{"formula": "AgMg2InS4", "sg": "Cmmm", "xc": "HSE06", "calculated minimum direct energy gap [eV]": 0.82, "ρ [g/cc]": 4.39, "decomposition energy ΔE_d (compound minus competing phases) [meV atom⁻¹]": 72}
{"formula": "rhombohedral KAg3Sn4Ge3Si3As12", "sg": "R3", "xc": "HSE06", "calculated minimum direct energy gap [eV]": 0.65}
{"formula": "monoclinic SrSc4Si5O17", "sg": "P2_1/m", "xc": "r2SCAN0", "calculated minimum direct energy gap [eV]": 7.82, "calculated energy gap including spin-orbit interaction [eV]": 7.70, "ρ [g/cc]": 3.58, "decomposition energy ΔE_d (compound minus competing phases) [meV atom⁻¹]": 0}
{"formula": "triclinic GdB3O6 (gadolinium metaborate)", "sg": "P-1", "xc": "HSE06", "calculated minimum direct energy gap [eV]": 7.46, "ρ [g/cc]": 4.05, "decomposition energy ΔE_d (compound minus competing phases) [meV atom⁻¹]": 38}
{"formula": "Co3Ga3O8", "sg": "R-3m", "xc": "HSE06", "calculated minimum direct energy gap [eV]": 1.21}
{"formula": "K3Li2Nb5O15", "sg": "P4bm", "xc": "HSE06", "calculated minimum direct energy gap [eV]": 4.24, "measured": "band gap = 3.2 eV (298 K)"}
{"formula": "ScCuZnAsP", "sg": "P3m1", "xc": "HSE06", "calculated minimum direct energy gap [eV]": 0.96}
{"formula": "orthorhombic Gd5Y3O12", "sg": "I2_12_12_1", "xc": "HSE06", "calculated minimum direct energy gap [eV]": 5.33, "calculated energy gap including spin-orbit interaction [eV]": 5.28}
{"formula": "rhombohedral CsTa3O8", "sg": "R-3c", "xc": "HSE06", "calculated minimum direct energy gap [eV]": 4.95, "calculated energy gap including spin-orbit interaction [eV]": 4.80, "ρ [g/cc]": 5.73, "decomposition energy ΔE_d (compound minus competing phases) [meV atom⁻¹]": 56}
{"formula": "CsNiO2", "sg": "P622", "xc": "r2SCAN+U", "calculated minimum direct energy gap [eV]": 1.52, "calculated energy gap including spin-orbit interaction [eV]": 1.45}
{"formula": "monoclinic K2Ca6Si4O15", "sg": "P2/c", "xc": "HSE06", "calculated minimum direct energy gap [eV]": 6.66}
{"formula": "hexagonal ZnGa4ON4", "sg": "P6_3mc", "xc": "HSE06", "calculated minimum direct energy gap [eV]": 2.64, "calculated energy gap including spin-orbit interaction [eV]": 2.63}
{"formula": "triclinic CuGaAlF7", "sg": "P-1", "xc": "HSE06", "calculated minimum direct energy gap [eV]": 3.59, "calculated energy gap including spin-orbit interaction [eV]": 3.57}
{"formula": "orthorhombic SrCN2 (strontium cyanamide)", "sg": "Pnnm", "xc": "HSEsol", "calculated minimum direct energy gap [eV]": 5.66, "calculated energy gap including spin-orbit interaction [eV]": 5.16, "ρ [g/cc]": 3.34, "decomposition energy ΔE_d (compound minus competing phases) [meV atom⁻¹]": 11}
{"formula": "tetragonal HgAl2GeAs4", "sg": "I-42m", "xc": "HSE06", "calculated minimum direct energy gap [eV]": 1.25}
{"formula": "rhombohedral Cs2PbSbF", "sg": "R3m", "xc": "HSE06", "calculated minimum direct energy gap [eV]": 0.98}
{"formula": "monoclinic TlCuPTeSe2", "sg": "P2_1/c", "xc": "HSE06", "calculated minimum direct energy gap [eV]": 2.24, "calculated energy gap including spin-orbit interaction [eV]": 2.13}
{"formula": "rhombohedral ordered Sn0.4Ge0.6Te", "sg": "R3m", "xc": "HSE06", "calculated minimum direct energy gap [eV]": 0.81}
{"formula": "trigonal GaGeAs", "sg": "P3m1", "xc": "HSE06", "calculated minimum direct energy gap [eV]": 1.18}
{"formula": "tetragonal Mg5Bi2Sb8", "sg": "I4_122", "xc": "HSE06", "calculated minimum direct energy gap [eV]": 1.17}
{"formula": "orthorhombic ordered Mg0.5Zn0.5S", "sg": "Pna2_1", "xc": "HSE06", "calculated minimum direct energy gap [eV]": 3.97, "ρ [g/cc]": 2.99, "decomposition energy ΔE_d (compound minus competing phases) [meV atom⁻¹]": 14}
{"formula": "tetragonal Ba3Cu2Sn2Se8", "sg": "I-42d", "xc": "HSE06", "calculated minimum direct energy gap [eV]": 2.14, "ρ [g/cc]": 5.25, "decomposition energy ΔE_d (compound minus competing phases) [meV atom⁻¹]": 17}
{"formula": "triclinic HgTi2O5", "sg": "P-1", "xc": "r2SCANh", "calculated minimum direct energy gap [eV]": 4.40, "calculated energy gap including spin-orbit interaction [eV]": 4.34, "ρ [g/cc]": 4.08, "decomposition energy ΔE_d (compound minus competing phases) [meV atom⁻¹]": 72}
{"formula": "Na3TlPd10Se12", "sg": "Amm2", "xc": "HSE06", "calculated minimum direct energy gap [eV]": 1.28, "ρ [g/cc]": 6.08}
{"formula": "Ir2WO6", "sg": "P321", "xc": "r2SCAN+U", "calculated minimum direct energy gap [eV]": 1.50}
{"formula": "InGaTe2", "sg": "R3m", "xc": "HSE06", "calculated minimum direct energy gap [eV]": 1.07}
{"formula": "orthorhombic ordered Sn0.5Ge0.5S", "sg": "Pmn2_1", "xc": "HSE06", "calculated minimum direct energy gap [eV]": 1.63, "calculated energy gap including spin-orbit interaction [eV]": 1.19}
{"formula": "orthorhombic BiAsSe3", "sg": "Pnma", "xc": "HSE06", "calculated minimum direct energy gap [eV]": 1.07, "calculated energy gap including spin-orbit interaction [eV]": 0.94}
{"formula": "trigonal AlSi2S", "sg": "P-3m1", "xc": "HSE06", "calculated minimum direct energy gap [eV]": 1.95}
{"formula": "InGaN2", "sg": "I-42d", "xc": "HSE06", "calculated minimum direct energy gap [eV]": 1.50, "measured": "In0.5Ga0.5N (alloy, wurtzite, P63mc): band gap = 1.75 eV (film, 295 K, optical absorption)"}
{"formula": "tetragonal Cs4TeI2", "sg": "I4/mmm", "xc": "r2SCAN+rVV10", "calculated minimum direct energy gap [eV]": 2.31}
{"formula": "monoclinic RbVCl6", "sg": "C2/c", "xc": "HSE06", "calculated minimum direct energy gap [eV]": 1.87}